| Crystal | Symmetry | Case | expt. | Method | Remark | Result |
|---|---|---|---|---|---|---|
| Mg2CdTeSe2 | P21, no. 4 | - | - | mTASK | - | hole mass (harmonic mean over directions) 0.678 m_e |
| ordered Cd0.2Zn0.8Se | I-4m2, no. 119 | - | - | PET-MAD-S 1.6 (machine-learned potential) | - | lowest optical phonon at the zone centre (negative if imaginary) 41.64 cm⁻¹ |
| Fe4PdPt3 | I4/mmm, no. 139 | - | - | r2SCAN | - | lowest optical phonon at the zone centre (negative if imaginary) 73.16 cm⁻¹ |
| Sb4Se4Br3Cl | Cm, no. 8 | - | - | rVV10 | - | volume 30.2 Å³ per atom |
| Sr3Ca3Ga4As8 | C2, no. 5 | - | - | r2SCAN | - | volume 25.7 Å³ per atom |
| Ca2PtAu | P4/mmm, no. 123 | - | - | PET-OMat-S (machine-learned potential) | without LO-TO splitting | top optical phonon 233 cm⁻¹ |
| SrMg2Cu | R3m, no. 160 | on the lattice of SrMg2Pt | - | PBEsol | - | resistivity times mean free path, ρλ (in the basal plane) 10.60 10⁻¹⁶ Ω m²; resistivity times mean free path, ρλ (along c) 17.60 10⁻¹⁶ Ω m² |
| InGa2P3 | I-4m2, no. 119 | -1.2% biaxial strain in the (001) plane | - | GFN1-xTB (tight binding) | without LO-TO splitting | top optical phonon 355 cm⁻¹ |
| AgCr4NiS8 | F-43m, no. 216 | - | - | PBEsol | doubtful | density 4.537 g/cm³; mean distance to the nearest neighbour 2.284 Å; lattice constant a 9.739 Å; mean distance from the S site to its 4 nearest neighbours 2.330 Å |
| ordered AlP0.75As0.25 | I-42m, no. 121 | +1.2% uniaxial strain along [001] | - | r2SCAN | - | mean transverse strain -0.385 % |
| La2S3 | C2/m, no. 12 | - | La2S3 (phase not stated): band gap = 2.8 eV | EV93 | - | theoretical band gap 2.60 eV |
| MgSiO3 | Ibam, no. 72 | +3.38% shear strain between [001] and [010] | - | r2SCAN | - | energy relative to the unstrained cell 2.463 meV/atom; shear stress 1.685 GPa |
| WO3 | Pm-3m | +6.75% shear strain between [001] and [110] | unstrained WO3 (P21/c): smallest direct gap = 3.5 eV (direct optical gap, photoelectrochemical) | HSE06 | - | theoretical smallest direct gap 2.617 eV; energy relative to the unstrained cell 15.12 meV/atom; shear stress 5.321 GPa |
| Ga4NP2Sb | P3m1, no. 156 | +1% uniaxial strain along [1-100] | - | PBEsol | - | lowest optical phonon at the zone centre (negative if imaginary) 41.81 cm⁻¹ |
| Na2SnF6 | P-31m, no. 162 | on the lattice of Na2TiF6 | - | r2SCAN | without LO-TO splitting | top optical phonon 593 cm⁻¹ |
| SrTe | P63/mmc, no. 194 | at 1.5 GPa | SrTe (Fm-3m) at ambient pressure: smallest direct gap = 3.6 eV (optical spectroscopy) | LDA | - | theoretical smallest direct gap 1.693 eV |